MgZnO2 (space group Pmn21), +1% biaxial strain in the (001) plane | SevenNet-l3i5 (machine-learned potential) | energy relative to the unstrained structure 1.067 meV/atom | mean in-plane stress σ_∥ (positive = tensile) 1.326 GPa
RbCuVN2 (space group P-4m2) | PET-OMat-S (machine-learned potential) (remark: without LO-TO splitting) | highest Γ-point phonon frequency 520 cm⁻¹
monoclinic Mg2CdCaS4 (space group Cm) | PET-MAD-S 1.6 (machine-learned potential) | lowest optical phonon frequency at Γ (imaginary shown as negative) 57.98 cm⁻¹
monoclinic Li2TaBiN4 (space group C2/m) | MACE-MPA-0 (machine-learned potential) | bulk elastic modulus 105 GPa
monoclinic In3Se2S (space group Cm), +1% biaxial strain in the (100) plane | PBE+D3(BJ) | calculated lowest direct band-gap energy E_dir 0.415 eV
cubic CsSnBr3 (space group Pm-3m), +1% biaxial strain in the (110) plane, other dimensions held | GLLB-SC | harmonic mean of the directional hole effective masses 0.097 m_e
trigonal GaYO3 (space group P3m1) | PBEsol | single-crystal elastic constant C33 76.06 GPa | single-crystal elastic constant C44 61.67 GPa | ν (Hill average) 0.307 | longitudinal sound velocity v_l (polycrystalline) 5.295 km/s | speed of sound (shear waves, polycrystal) 2.793 km/s | Θ_D (elastic) 402.2 K
orthorhombic Pb2NbSnO6 (space group Pmm2) | MACE-MPA-0 (machine-learned potential) | average volume per atom 16.1 Å3/atom
tetragonal Nb2RuCu (space group P4/mmm), -3% uniaxial strain along [001] | revTPSS | density of states within about 0.2 eV of the Fermi energy 0.801 states/eV per atom | Fermi velocity averaged over the Fermi surface 2.892 10⁵ m/s
wurtzite ZnS (space group P63mc), +1.2% biaxial strain in the (0001) plane | PBE+D3 | energy relative to the unstrained structure 2.213 meV/atom | mean in-plane stress σ_∥ (positive = tensile) 1.923 GPa
rutile TiO2 (space group P42/mnm), +1.2% biaxial strain in the (001) plane | r2SCAN | average volume per atom 10.6 Å3/atom; vs experiment: unstrained TiO2 (P42/mnm): volume = 10.41 Å³/atom (diffraction)
fluorite-type LuH2, -3% biaxial strain in the (001) plane | PBEsol+D3(BJ) | density of states within about 0.2 eV of the Fermi energy 0.185 states/eV per atom | Fermi velocity averaged over the Fermi surface 7.352 10⁵ m/s | energy relative to the unstrained structure 9.611 meV/atom | mean in-plane stress σ_∥ (positive = tensile) -5.138 GPa
monoclinic ordered Hf0.5Zr0.5NiSi2 (space group Pm) | r2SCAN | density of states within about 0.2 eV of the Fermi energy 0.248 states/eV per atom
hexagonal LiZnSb (space group P63mc), at 3 GPa | PBE | electron band mass 0.13 m_e
SiPBr (space group Ima2), +3% uniaxial strain along [001] | PET-OMAD-S+D3(BJ) (machine-learned potential) | average volume per atom 24.2 Å3/atom
trigonal TiSnS3Se (space group P3m1) | PET-OMat-S+D3(BJ) (machine-learned potential) | bulk elastic modulus 39 GPa
trigonal Hf2ZrCN2 (space group P-3m1) | PBEsol | average volume per atom 11.8 Å3/atom
tetragonal MnFePtPd (space group P4mm) | LDA (remark: not the ground state) | density of states within about 0.2 eV of the Fermi energy 0.865 states/eV per atom | Fermi velocity averaged over the Fermi surface 3.471 10⁵ m/s | spin polarization around the Fermi energy -27.07 % | maximum local spin moment 3.439 μB
rhombohedral Mn2Ir4HgGe (space group R-3m) | PBEsol | net spin moment 1.02 Bohr magnetons per atom
Au3Cu3Sn5Bi (space group P3m1), +2.4% biaxial strain in the (0001) plane | r2SCAN | calculated band gap 0.00 eV
Zn4As2Se (space group P-6m2) | MACE-MPA-0 (machine-learned potential) (remark: without LO-TO splitting) | highest Γ-point phonon frequency 304 cm⁻¹
cubic perovskite CaHfO3 | MS2 | calculated band gap 4.02 eV
CuPt-ordered InAs0.5Sb0.5 (space group R3m), -0.5% biaxial strain in the (10-10) plane | PBE (remark: doubtful) | density of states within about 0.2 eV of the Fermi energy 0.028 states/eV per atom
cubic Be2C (space group Fm-3m), +2.4% biaxial strain in the (110) plane, other dimensions held | PBEsol | lowest optical phonon frequency at Γ (imaginary shown as negative) 559.8 cm⁻¹ | mean electronic dielectric constant ε_∞ 7.141 | mean long-wavelength refractive index 2.672; vs experiment: unstrained Be2C (Fm-3m): refractive index = 2.635
In2GaAlO6 (space group R3), +4.5% biaxial strain in the (10-10) plane | HSE03 | calculated lowest direct band-gap energy E_dir 3.086 eV
rhombohedral LiOH (space group R3m), -1.5% uniaxial strain along [0001] | r2SCAN | energy relative to the unstrained structure 0.563 meV/atom | σ (uniaxial, tension positive) -1.582 GPa
trigonal ordered ZnS0.5Te0.5 (space group P3m1), -1.5% biaxial strain in the (11-20) plane | HSE06@PBE | calculated band gap 1.06 eV; vs experiment: unstrained ZnS0.5Te0.5 (alloy): band gap = 2.36 eV
trigonal VSnS3Se (space group P3m1), -1.2% uniaxial strain along [1-100] | PBE+D3(BJ) | density of states within about 0.2 eV of the Fermi energy 0.380 states/eV per atom | spin polarization around the Fermi energy 74.19 % | maximum local spin moment 1.179 μB | energy relative to the unstrained structure 0.815 meV/atom | σ (uniaxial, tension positive) -1.103 GPa
B1 AlN, +2% uniaxial strain along [111] | PBE+D3 | energy relative to the unstrained structure 6.711 meV/atom | σ (uniaxial, tension positive) 13.25 GPa
trigonal Mn2HgSeTe2 (space group P3m1) | SevenNet-0 (machine-learned potential) (remark: not the ground state) | E_f -0.18 eV/atom
trigonal MgCo3O4 (space group P3m1) | PBEsol | average volume per atom 11.2 Å3/atom
cubic YIn3 (space group Fm-3m), at 3 GPa | LDA (VWN) | calculated band gap 0.00 eV; vs experiment: YIn3 (Pm-3m) at ambient pressure: band gap = 0 eV (a metal, no gap)